With HSE06, we obtain for SrNp(PO4)2 (Cmce) a calculated bandgap energy of 3.81 eV. Calculations on AgGaCl4 (I-4) with HSE06 yield a calculated bandgap energy of 4.77 eV. With HSE06, we obtain for InCrSbF6 (P1) a calculated bandgap energy of 3.34 eV. Calculations on Ag5Te2Se (C2/c) with HSE06 yield a calculated bandgap energy of 0.00 eV. Calculations on AlVMoO7 (Pnma) with HSE06 yield a calculated bandgap energy of 3.86 eV. With HSE06, we obtain for Li4Tb3ErTe8 (R-3m) (remark: 4f levels left out) a calculated bandgap energy of 1.51 eV. Calculations on MgPdF6 (P-31c) with HSE06 yield a calculated bandgap energy of 4.09 eV. With r2SCAN+rVV10, we obtain for BaAgPuSe3 (Cmcm) a calculated bandgap energy of 0.42 eV. With HSE06, we obtain for Sr2PbMnBr8 (P2/m) a calculated bandgap energy of 4.27 eV. Calculations on TaNi2B2 (I4/mmm) with r2SCAN yield a calculated bandgap energy of 0.00 eV. With r2SCAN, we obtain for BaCa (P4/nmm) a calculated bandgap energy of 0.00 eV. With HSE06, we obtain for AgBiBr4 (P2/m) a calculated bandgap energy of 2.42 eV. Calculations on LiWF6 (P-1) with r2SCAN+U yield a calculated bandgap energy of 1.99 eV. Calculations on CaMn4P12 (Im-3) with r2SCAN yield a calculated bandgap energy of 0.00 eV. With HSE06, we obtain for gillespite-type SrCrSi4O10 a calculated bandgap energy of 4.33 eV. With HSE06, we obtain for 27R-SiC (R3m) a calculated bandgap energy of 2.92 eV. In the lab, SiC (4H polytype, P63mc) shows a band gap of 3.26 eV.